DFT results

* Cd2Re2O7 in Fd-3m, cubic: vdW-DF2 volume 13.3 Å³ per atom [expt.: volume 12.13 Å³/atom (diffraction)]
* cubic SrTiO3 in Pm-3m: r2SCAN+D3 (remark: the highest of several) LO phonon at Γ 785 cm⁻¹
* NaLuS2 in R-3m: vdW-DF3-opt2 calculated least direct gap 3.12 eV
* V2GeC MAX phase: r2SCAN-L lattice constant a 3.015 Å, lattice constant c 12.044 Å [expt.: a = 3.001, c = 12.25 Å (Cr2AlC type)]
* pyrochlore Sn2Ta2O7, on the r2SCAN structure: HISS calculated band gap 2.66 eV
* beta-FeSe in P4/nmm: B3LYP spin moment of Fe 3.29 μB
* A15 Nb3Sn in Pm-3n, cubic: B3LYP (remark: from a calculation that gave no moduli) elastic constant C11 172 GPa, elastic constant C12 157 GPa, elastic constant C13 157 GPa, elastic constant C33 172 GPa, elastic constant C44 -2.1 GPa, elastic constant C66 -2.1 GPa [expt.: C11 253.8 GPa (single crystal, 300 K, 24.5 at.% Sn, ultrasonic), C12 112.4 GPa (A15, single crystal), C44 40.8 GPa (A15)]
* spinel ZnCo2O4: HSE06 hybrid DFT lattice constant a 8.052 Å [expt.: a = 8.108 Å (spinel)]
* Cs2CuNbSe4 in Fddd, orthorhombic: optB88-vdW calculated band gap 1.66 eV
* C14 YOs2, on the r2SCAN structure: RPA energy of formation -0.30 eV per atom [expt.: formation enthalpy -74.4 kJ/mol (powder, direct synthesis calorimetry at 1473 K)]
* YNiAl in P-62m, hexagonal: rVV10 energy of formation -0.60 eV per atom
* BaLa2In2Se7 in Pbam, orthorhombic: rev-vdW-DF2 volume 27.5 Å³ per atom